Computed values

Formula	Symmetry	Case	Method	Cell volume per atom [A^3/atom]	experiment
In2AlAsSb2	F222	-	MACE-MPA-0 (machine-learned potential)	25	-
orthorhombic BaSrHfS4	#65	-	r2SCAN+SOC	27	-
trigonal Hf3Ta2WN6	#156	-	r2SCAN	11	-
tetragonal Sr4In5La	#123	-	r2SCAN+rVV10	32	-
In2O3	C2/m	+1.5% biaxial strain in the (001) plane	PBEsol	12	unstrained In2O3 (R-3c): volume = 12.61 Å³/atom (diffraction)
monoclinic In3GaAl2Sb5P	#8	-	LAK	32	-
orthorhombic Fe3CuPtNi7	#47	-	r2SCAN+rVV10	11	-
cubic SbTl3	#221	-	r2SCAN	30	-
Zr5BSn3	P63/mcm	+1% uniaxial strain along [1-100]	PBEsol	20	-
trigonal InAl5SbAs5	#156	-	SevenNet-0 (machine-learned potential)	26	-
stannite-type Cu2HgGeS4	-	-1% biaxial strain in the (100) plane	r2SCAN	20	unstrained Cu2HgGeS4 (I-42m): volume = 19.84 Å³/atom (diffraction)
Ge4SeTe3	Cm	-2.4% biaxial strain in the (001) plane	PBEsol	25	-
Cd2HgS2Te	Cm	at 2 GPa	HSE06	28	-
monoclinic PbHgSe2	#12	-	MACE-MPA-0 (machine-learned potential)	27	-
monoclinic WMo2O8	#12	-	MACE-MPA-0 (machine-learned potential)	18	-
Chevrel-phase Mo3Te4	-	-1% uniaxial strain along [0001]	PBEsol	25	unstrained Mo3Te4 (R-3): volume = 24.94 Å³/atom (293 K, diffraction)
triclinic C2H6N10S2	#2	at 1.5 GPa	rVV10	10	-
monoclinic Ti3Cr2N4	#12	at 4 GPa	PET-OMAD-S (machine-learned potential)	9	-
monoclinic Si3GeC6	#8	-2.4% uniaxial strain along [100]	PBEsol	10	-
triclinic C20H10N2	#2	at 2 GPa	LDA	8	C20H10N2 (P-1) at ambient pressure: volume = 10.24 Å³/atom (100 K, diffraction)
monoclinic Au8AgSn2	#12	-	PET-OMAD-S (machine-learned potential)	18	-
monoclinic Li2HfZr3N6	#8	at 6 GPa	r2SCAN	11	-
rhombohedral KBiHf2O6	#146	-	HSE06	14	-
tetragonal Sc3Pt2Ag	#123	-	MACE-MPA-0 (machine-learned potential)	19	-